the study of doping limits (r2SCAN+rVV10, against HSE06's band edges) gives Li3LuP2 (P-3m1) a n-type doping limit below the conduction-band bottom of -0.36 eV and a p-type doping limit above the valence-band top of -0.93 eV.

r2SCAN+rVV10 gives HfTi2O6 (C2/m) a calculated band gap of 3.42 eV.

DFT-r2SCAN gives a (111)-oriented BaCuTe2 surface (P4/nmm) a surface energy of 0.30 J/m2.

r2SCAN+rVV10 predicts that Pr2CuGe3 (Fmmm) has a density of 7.25 g/cm³, an energy above competing phases of -19 meV/atom and a states at Fermi level of 0.27 per eV per atom.

DFT-r2SCAN predicts that HfSn (P213) has a calculated band gap of 0.00 eV.

DFT-r2SCAN predicts that Fe8Al (I4/mmm) has a largest atomic moment of 2.77 μB, a magnetisation of 2.24 T, a size of the spin polarisation at Fermi level of 47 % and a lead of parallel spins over the best other order of 218 meV per magnetic atom.

DFT-r2SCAN gives KMgAs (P4/nmm) a shear modulus of 20 GPa and a Young's modulus of 49 GPa.

DFT-r2SCAN predicts that Sc2Fe3Ir (P63/mmc) has a formation energy of -0.44 eV/atom.

the study of adsorption in HSE06+D4 (starting from r2SCAN's structures) predicts that a (101)-oriented Ca2Cu2HfS5 surface (C2/m) (remark: at this coverage) has an adsorption energy of H by HSE06+D4 of 0.12 eV.

r2SCAN+rVV10 predicts that Nb5Se2S2 (C2/m) has a density of 7.10 g/cm³, an energy above competing phases of 11 meV/atom, a cohesive energy of 5.98 eV/atom and a states at Fermi level of 0.50 per eV per atom.

DFT-r2SCAN predicts that Y(SeH)2Br (P21/m) has a volume of 22.2 Å³/atom.

DFT-r2SCAN gives a neutral O vacancy (VO) in delafossite AgInO2 (O-rich chemical potentials) a formation energy of 3.48 eV.

DFT-r2SCAN gives Cs24Pr8Sb15O45(BO3) (P3m1) a formation energy of -2.12 eV/atom.

DFT-r2SCAN predicts that a (10-4)-oriented Sc6Cu2O surface (P21/c) has a work function of 3.71 eV.

r2SCAN+rVV10 gives Ag5CdCl8 (I-4) a volume of 21.8 Å³/atom.

DFT-r2SCAN gives interstitial F in V5Al2C3 (R-3m) a binding energy of one added F atom of 1.86 eV, a volume that one added F atom takes up of 7.8 Å³ and a change of the cell's net moment with one F atom added of 0.00 μB.

the study of adsorption in BEEF-vdW (on RPBE's structures) predicts that the (0001) surface of Ta2Cr2C3 (R-3m) (slab: large) has a spread of the adsorption energy of O over BEEF-vdW's ensemble of 0.46 eV.

DFT-r2SCAN gives a (111) slab of alumotantite (AlTaO4) a surface energy of 1.48 J/m2.

r2SCAN+rVV10 gives Rb2S2 (P-62m) a formation energy of -1.10 eV/atom.

DFT-HSE06 gives spinel Ni2GeO4 a calculated band gap of 3.94 eV.

RPBE predicts that a (010)-oriented MgTi2N3 surface (Pnma) (remark: on (010), with the saddle 0.12 eV below the gas) has a barrier to splitting gaseous H2O in RPBE of 0.00 eV.

DFT (LDA) gives HfGa (Pbcm) (compare: structure) a volume in LDA of 17.36 Å³ per atom and a formation energy in LDA of -0.573 eV per atom. Experiment gives it a volume of 18.35 Å³/atom (diffraction).

DFT-r2SCAN predicts that Li2Ni3AlO6 (C2) has a shear modulus of 99 GPa and a Young's modulus of 248 GPa.

DFT-r2SCAN gives CaPt3As (P4/nmm) a net magnetic moment of 0.00 μB/atom.